Simulation summary

At the r2SCAN meta-GGA level, a substitutional Te impurity at the I site in a sheet of LaPtI (1 of 8 replaced) (remark: doubtful) shows a valence band maximum below the vacuum level of 4.9 eV. According to MACE-MPA-0 (machine-learned potential), a substitutional Na impurity at the Pt site in Pt2Al3 in P-3m1, no. 164 (1 of 18 replaced) has a substitutional energy of 4.1 eV. According to DFT (PBEsol), the (11-20) surface of RbScTe2 in P63/mmc (10.6 Å film) has a computed Eg^dir of 0.915 eV. According to PET-OMat-S (machine-learned potential), a substitutional Sn impurity at the Cu site in stannite-type CZGeSe (1 of 8 replaced) has a substitutional energy of 1.3 eV. At the WC level, NaBC in P-6m2 shows a computed E_gap of 0.4 eV. At the vdW-DF-cx level, a neutral Mg monovacancy (site 2 of 2) in Mg2CdHgTe4 in I-4, no. 82 (32-atom cell, μi = μi(pure element)) (remark: doubtful: it includes the strain energy of another functional's geometry) shows a formation energy E_f of 3.6 eV. According to r2SCAN+SOC, As substituting for Bi in Ti4C3Bi in P63/mmc (12.5% As) has a D(E) averaged from about 0.4 eV below to about 0.4 eV above EF of 0.449 states/eV per atom. According to HSE06 hybrid DFT, a slab model of the (110) surface of CaMgY2 (~8 Å thick, indexed on the ordered crystal's axes) has a computed E_gap of 0.0 eV. According to r2SCAN meta-GGA, a neutral Fe vacancy (next to 4 Al and 4 Fe) in MnFe2Al in F-43m (32-atom cell) (remark: doubtful: the cell may not be fully relaxed) has a net spin magnetization integrated over the cell of 18.21 μ_B and a maximum site-projected spin moment of 3.429 μ_B. At the r2SCAN+SOC level, Sr substituting for La (14-fold site) in La5AgPb3 in P63/mcm (1 in 20) shows a D(E) averaged from about 0.4 eV below to about 0.4 eV above EF of 0.892 states/eV per atom. At the rev-vdW-DF2 level, a (100)-oriented BaPtIn3 surface in I4mm, no. 107 (slab thickness = 9.5 Å) (remark: doubtful: it includes the strain energy of another functional's geometry) shows a surface energy σ of 0.8 J/m^2. At the r2SCAN meta-GGA level, Ba3SnO in Imma shows a cell parameter a of 7.733 Å, a length of lattice vector b of 10.94 Å and a c-axis length of 7.742 Å. Measurements on it find a = 7.676, b = 10.856, c = 7.676 Å (single crystal, 100 K, single-crystal XRD, on the paper's own axes). According to r2SCAN meta-GGA, a neutral Si vacancy (next to 2 Mo, 5 Si and 3 Ta) in TaNb2Mo2Si10 in Fmmm (45-atom cell, from the pure elements) has a formation energy E_f of 3.1 eV. At the HSEsol level, a (100)-oriented CrRu2 surface in C2/m, no. 12 (slab thickness = 4.6 Å) shows a computed E_gap of 0.0 eV. According to r2SCAN meta-GGA, a slab model of the (110) surface of MoRu3Si2 (thickness: approx. 8 Å, indexing: ordered cell, substitution: Co for outermost Ru) has a work function Φ of 4.7 eV. According to DFT (PBEsol), ZrCo5NiSi6 in Cmm2, no. 35 has a D(E) averaged from about 0.4 eV below to about 0.4 eV above EF of 0.660 states/eV per atom, a maximum site-projected spin moment of 0.035 μ_B and an excess enthalpy over a mechanical mixture of P6/mmm ZrCo6Si6 and P6/mmm ZrNi6Si6 of 3.724 meV/atom.